Compound & Symmetry & System & Method & Remark & Result & experimental value \\
\hline
NbWS2Se2 & P-6m2 & - & PBE+D3(BJ) & - & density of electronic states g(E) within roughly 0.4 eV on either side of the Fermi level 0.396 states/eV per atom & - \\
Si5Ge4Sn & R3m & - & LDA & - & E_f 0.06 eV per atom & - \\
rock-salt InN & Fm-3m & (001) surface, 7.0 Å film & PW91 & doubtful & density of electronic states g(E) within roughly 0.2 eV on either side of the Fermi level 0.124 states/eV per atom & - \\
LaNi2P2 & I4/mmm & (100) surface, 7.9 Å film & GGA-PBEsol & - & calculated energy band gap 0.00 eV & bulk LaNi2P2 (I4/mmm): band gap = 0 eV (metallic, no gap) \\